Calculated properties

When FeCoNi₂(110) surface [Pmmm] (8.0 Å thin film) is calculated with EAM (force field), the surface energy per unit area is 1.72 J/m^2.
When orthorhombic germanium selenide is calculated with LDA, the average volume per atom is 21.3 Å3/atom. In the lab, GeSe (Pnma) shows a volume of 22.57 Å³/atom (diffraction).
When γ-TiCu [P4/nmm] is calculated with PBEsol, the theoretical band-gap energy is 0.00 eV.
When TiSiC₂(112̄0) surface [P3m1] (9.7 Å thin film) is calculated with MS2, the theoretical band-gap energy is 1.14 eV.
When ordered Mg₀.₅Hg₀.₅Se(112̄0) surface [R3m] (4.3 Å thin film) is calculated with r2SCAN, the electron affinity χ is 3.81 eV.
When ordered CoP₀.₅As₀.₅ [Pmn2₁] is calculated with PBE (remark: doubtful: it includes the strain energy of another functional's geometry), the formation energy from the elements is -0.37 eV atom⁻¹.
We ran PBEsol on ZrNb(001) surface [P2₁/m] (22.6 Å thin film) and found that its average distance from each atom to its closest neighbor is 2.800 angstrom, its vertical distance between the film's topmost and bottommost nuclei is 20.81 angstrom and its shortest interatomic contact is 2.733 angstrom.
We ran LDA on the neutral As vacancy (next to 2 Al and 2 Ga) in ordered Ga₀.₂Al₀.₈As [Imm2] (calculated in a cell of 30 atoms) and found that its theoretical maximum gap around the Fermi energy is 0.532 eV and its theoretical energy gap between occupied and unoccupied states is 0.000 eV.
When an Al-for-Zn substitution (site 2 of 2) in MgZn₂O₃ [Imm2] (biaxially strained by +1% in the (100) plane ({110} in cubic notation), 10% replaced by aluminum) is calculated with PBEsol, the a is 3.211 angstrom, the b-axis lattice constant is 3.274 angstrom, the c is 13.66 angstrom, the doped-site bond distance d_avg, averaged over the 4 nearest neighbours is 1.805 angstrom and the relative change in volume per atom is -0.047 %.
We ran HSE06 on Ge substituting for In (site 2 of 3) in a sheet of In5GaS6 (1 in 15) (remark: doubtful) and found that its E_vac − E_VBM is 4.34 eV.
We ran MACE-MPA-0 (machine-learned potential) on neutral H in an interstitial position in TaW₂Mo₂C₅ [P3m1] (40-atom supercell, referenced to the pure elements) and found that its E_f is 0.44 eV.
When Li2TaNbO6 [R3] is calculated with PBE, the average volume per atom is 10.8 Å3/atom.